{"compound": "InGaAl3P5", "space_group": "R3m", "method": "GFN1-xTB (tight binding)", "mean atomic volume [Å3/atom]": 22.6}
{"compound": "TiSn2O6", "space_group": "P-31m", "method": "r2SCAN meta-GGA", "mean atomic volume [Å3/atom]": 11.3}
{"compound": "LiInTe2", "space_group": "P-3m1", "system": "+0.75% uniaxial strain along [11-20]", "method": "MS1", "mean atomic volume [Å3/atom]": 27.1}
{"compound": "BaAuAgSnGe", "space_group": "C2", "method": "optPBE-vdW", "mean atomic volume [Å3/atom]": 25.8}
{"compound": "iron monosulfide", "space_group": "P4/nmm", "method": "rVV10", "mean atomic volume [Å3/atom]": 16.4, "observed": "volume 17.03 Å³/atom (298 K, diffraction)"}
{"compound": "gamma-titanium monoaluminide", "space_group": "P4/mmm", "method": "EAM (force field)", "mean atomic volume [Å3/atom]": 17.4}
{"compound": "Ru5Ge", "space_group": "P2/m", "system": "[010] axis strained uniaxially by -1%", "method": "HISS", "mean atomic volume [Å3/atom]": 13.3}
{"compound": "Sn3Pb3C4Ge2", "space_group": "Cm", "method": "r2SCAN meta-GGA", "mean atomic volume [Å3/atom]": 21.0}
{"compound": "La2Ag2SbP", "space_group": "P-6m2", "method": "AM05", "mean atomic volume [Å3/atom]": 23.8}
{"compound": "Cs2PbCl2At2", "space_group": "I4/mmm", "system": "pressure: 6 GPa", "method": "DFT-LDA", "mean atomic volume [Å3/atom]": 34.0}
{"compound": "Ga4Te5Se", "space_group": "P1", "method": "r2SCAN meta-GGA", "mean atomic volume [Å3/atom]": 31.2}
{"compound": "MgGePAs", "space_group": "R3m", "method": "N12", "mean atomic volume [Å3/atom]": 23.3}
{"compound": "V3W2Al", "space_group": "P4/mmm", "method": "HISS", "mean atomic volume [Å3/atom]": 14.1}
{"compound": "Mg3Sc2Fe", "space_group": "P4/mmm", "method": "r²SCAN-L", "mean atomic volume [Å3/atom]": 19.9}
{"compound": "Cs2AuBi", "space_group": "Cmcm", "method": "r2SCAN meta-GGA", "mean atomic volume [Å3/atom]": 44.6}
{"compound": "TaNbN2", "space_group": "Pmma", "method": "HSE06 hybrid DFT", "mean atomic volume [Å3/atom]": 10.5}